compound; space group; functional; remark; formation enthalpy [eV atom⁻¹]; measured
Pt3RhNi2Al6; I4mm; GGA-PBEsol; -; -0.9; -
orthorhombic VHf3NbC5; Imm2, #44; HSE06 hybrid DFT; doubtful: it includes the strain energy of another functional's geometry; -0.8; -
monoclinic MgSnGe2O7; C2, #5; r2SCAN+D3(BJ)-ATM; -; -2.1; -
SrLa2Mg3Pd6Hg3; F222; r2SCAN meta-GGA; -; -0.6; -
tetragonal yttrium oxychloride; P4/nmm, #129; MACE-MPA-0 (machine-learned potential); -; -3.2; formation enthalpy -1020 kJ/mol (powder, 298 K, oxide melt drop solution calorimetry)
Ca3PCl3 perovskite; -; LAK; -; -2.3; -
tetragonal Ca4Cd3CuO8; I4/mmm, #139; r2SCAN meta-GGA; -; -1.9; -
monoclinic ScSb5Se6Te3; Cm, #8; r2SCAN+rVV10; doubtful: it includes the strain energy of another functional's geometry; -0.5; -
tetragonal Sc2HfIn3; P4/mmm, #123; HSE06 hybrid DFT; doubtful: it includes the strain energy of another functional's geometry; -0.4; -
IrCo10Ni3; P3m1; DFT-LDA; doubtful: it includes the strain energy of another functional's geometry; 0.1; -
ZrTi2Ir; Ama2; PET-OMat-S (machine-learned potential); -; -0.5; -
Ti3In2Se6; C2/m; GGA-PBEsol; -; -0.9; -